Simulation summary

According to AM05, an atomically thin sheet of ordered Hf<sub>0.25</sub>Zr<sub>0.75</sub>S<sub>2</sub> has an electron affinity of 5.3 eV.
At the GGA-PBEsol level, ZrTaCu<sub>2</sub> (#99) ((001) biaxial strain, ε<sub>∥</sub> = +3%, ε<sub>⊥</sub> = 0) shows a mean distance to the nearest neighbour of 2.737 Å, a shortest distance from Cu to its first shell of neighbours of 2.673 Å and a longest distance from Cu to its first shell of neighbours of 3.505 Å.
According to GGA-PBEsol, Hf3Ni2Si3 (Cmcm) (+3.6% biaxial strain in the (100) plane) has a longest distance from Hf to its first shell of neighbours of 3.492 Å and a strain normal to the (100) plane of -3.013 %.
At the GGA-PBE level, V<sub>2</sub>Sn<sub>2</sub>S<sub>7</sub>Se (#8) (NSP calculation) shows a lattice constant a of 12.35 Å, a lattice constant b of 7.801 Å, a lattice constant c of 6.703 Å, a density of 3.896 g/cm³ and a mean distance to the nearest neighbour of 2.373 Å.
According to GGA-PBEsol, ordered Hf<sub>0.5</sub>Ti<sub>0.5</sub>O<sub>2</sub> (#119) (at 2.5 GPa) has a lowest optical phonon at the zone centre (negative if imaginary) of -77.94 cm⁻¹, a mean electronic relative permittivity of 5.407, a long-wavelength refractive index (mean over directions) of 2.325 and a birefringence (extraordinary less ordinary index) of -0.146. As measured, Hf0.5Ti0.5O2 (orthorhombic, Pbcn) has a refractive index of 2.08 (film, at 550 nm, as deposited, XPS Hf:Ti 0.48:0.52).
At the DFT-LDA level, β-GaSe (relaxed from P63/mmc) shows a volume of 24 Å³/atom. Measurements on GaSe (P63/mmc) find a volume of 24.24 Å³/atom (diffraction).
According to GGA-PBE, RuCu (#166) has an energy of formation of 0.3 eV/atom.
According to GGA-PBEsol, ordered Sn<sub>0.125</sub>Si<sub>0.875</sub> (#38) ((001) biaxial strain, ε<sub>∥</sub> = +2%, ε<sub>⊥</sub> = 0) (remark: doubtful: differences from other cells or methods may come from unequal k-meshes, smearings or other settings; without LO-TO splitting) has a top optical phonon of 465 cm-1.
At the HSE06@PBE level, Sn<sub>3</sub>PO<sub>4</sub>F<sub>3</sub> (#146) ((0001) in-plane biaxial strain of +0.5%) shows a calculated smallest direct gap of 5.050 eV. In experiments on unstrained Sn3PO4F3 (R3), the band gap is 4.31 eV (powder, 295 K, diffuse reflectance).
According to MACE-MPA-0+D3(BJ) (machine-learned potential), CuI (#156) ((0001) in-plane biaxial strain of -1%) has an energy relative to the unstrained cell of 1.244 meV/atom and a mean in-plane stress, positive in tension of -0.811 GPa.
According to GGA-PBEsol, CaAl2HfO6 (R32) (at 6 GPa) has a volume of 10 Å³/atom.
At the AM05 level, Sn4Ge3Si5 (Cm) shows a density of states within about 0.4 eV of the Fermi level of 0.063 states/eV per atom.